Calculated properties

According to PET-MAD-S 1.6 (machine-learned potential), TiNb2TaSi4 (Pmm2) has a min. optical phonon freq. at Γ (imag. as negative) of -85.00 1/cm.
According to r2SCAN, PbGa2H2 (P-3m1) has a ΔE_f of 0.20 eV atom⁻¹.
At the GFN1-xTB (tight binding) level, a 2D sheet of PtSe2 (remark: without LO-TO splitting) shows a maximum zone-center phonon frequency (no LO-TO splitting) of 218 1/cm.
At the GFN1-xTB (tight binding) level, Ru7Co (P4/mmm) (-0.8% uniaxial strain along [001]) shows an E_strained − E_unstrained of 0.615 meV/atom and a σ_uniaxial (tensile > 0) of -2.195 GPa.
At the PET-OMat-S (machine-learned potential) level, TiSi (F-43m) shows a ΔE (vs. Pnma phase) of 1374 meV/atom.
At the MACE-MPA-0+D3(BJ) (machine-learned potential) level, Zr2N2ClBr (Pmm2) shows a volume per atom of 20.6 Å3/atom.
According to PBE+D3, InGaAl2P4 (Amm2) (remark: doubtful: it includes the strain energy of another functional's geometry) has a ΔE_f of -0.50 eV atom⁻¹.
At the PET-OMAD-S (machine-learned potential) level, PdNiIn3 (P3m1) (-1.5% uniaxial strain along [0001]) shows an E_strained − E_unstrained of 2.243 meV/atom and a σ_uniaxial (tensile > 0) of -2.660 GPa.
According to SevenNet-0 (machine-learned potential), Na2Cu4S3 (C2/m) (+2.4% biaxial strain in the (010) plane, other dimensions held) has an E_strained − E_unstrained of 5.166 meV/atom and an average in-plane stress (tensile positive) of 2.006 GPa.
According to PBEsol, In2Ga3N5 (R3m) (+3% shear strain between [1-100] and [11-20]) (remark: doubtful: the gap is so narrow that the bands may be crossed or inverted) has a calculated band-gap energy of 0.10 eV. When In2Ga3N5 (alloy, P63mc) is measured, the band gap is 2.05 eV (film, optical transmission).
According to r²SCAN+rVV10, MgCdSn2O6 (R3) (+1.5% uniaxial strain along [0001]) has a calculated band-gap energy of 2.38 eV.
According to r2SCAN, orthorhombic TiNiSi (Pnma) (-1% biaxial strain in the (001) plane) has an average DOS within approximately ±0.4 eV of the Fermi level of 0.451 states/eV per atom.
At the PBE level, Si-II shows an aggregate compressional wave velocity V_P of 7.676 km s⁻¹, an aggregate shear-wave velocity V_S of 4.214 km s⁻¹ and a Debye temperature Θ_D from the average sound velocity of 562.7 K. Experiment gives Si (Fd-3m) a transverse speed of sound of 5420 m/s (average value). Experiment gives Si (cubic, Fd-3m) a longitudinal speed of sound of 9 km/s. Experiment gives Si (phase not stated) a Debye temperature of 645 K (low-temperature value).
According to PBEsol, In4AlBAs6 (P3m1) has a volume per atom of 24.9 Å3/atom.
At the PBEsol level, Cs2NaInI6 (P4/mmm) (at 0.5 GPa) shows a relative volume change of -3.315 %.
According to SevenNet-l3i5 (machine-learned potential), Al3NAs2 (I-4m2) (remark: doubtful: it relaxed to a cell whose proportions differ from the given one's by over 8%) has a G_H of 30.94 GPa, a modulus of elasticity (Hill average) of 82.49 GPa, an elastic constant C11 of 126.4 GPa, an elastic constant C12 of 48.07 GPa, an elastic constant C13 of 70.09 GPa and an elastic constant C33 of 111.3 GPa.
According to PET-OMAD-S (machine-learned potential), In4GaAlN6 (Cm) (+1% uniaxial strain along [001]) has an E_strained − E_unstrained of 0.736 meV/atom and a σ_uniaxial (tensile > 0) of 1.660 GPa.
At the HSE06@PBE level, Ba2ZrSnO6 (P4/mmm) (+3% biaxial strain in the (100) plane) shows a calculated minimum direct band gap of 3.671 eV. Experimentally, unstrained BaZr0.5Sn0.5O3 (alloy, Pm-3m) has a band gap of 4.2 eV (UV-vis diffuse reflectance at room temperature).
At the LDA (VWN) level, CuAl (P4/mmm) shows an average DOS within approximately ±0.2 eV of the Fermi level of 0.291 states/eV per atom.
At the MACE-MPA-0 (machine-learned potential) level, InHg3O2 (Pmma) shows a volume per atom of 21.8 Å3/atom.
At the PBEsol level, FeMnPtNi (Pmmm) (remark: not the ground state) shows a ρ of 12.47 g/cm³, an average nearest-neighbor distance ⟨d_NN⟩ of 2.566 Å, a lattice parameter along the a axis of 3.628 Å, a lattice parameter b of 3.630 Å, a lattice parameter c of 3.686 Å and a ⟨d⟩ from the Mn site to its 12 NNs of 2.580 Å.
At the revPBE level, GeSiO4 (Imm2) (at 5 GPa) shows a calculated band-gap energy of 4.50 eV.
According to r2SCAN, InGa2AlSb4 (R3m) (+3% biaxial strain in the (0001) plane) has an E_strained − E_unstrained of 17.79 meV/atom and an average in-plane stress (tensile positive) of 2.983 GPa.
According to SevenNet-l3i5 (machine-learned potential), Cu3S2Se (P-6m2) (-2.4% uniaxial strain along [0001]) has an E_strained − E_unstrained of 4.246 meV/atom and a σ_uniaxial (tensile > 0) of -3.150 GPa.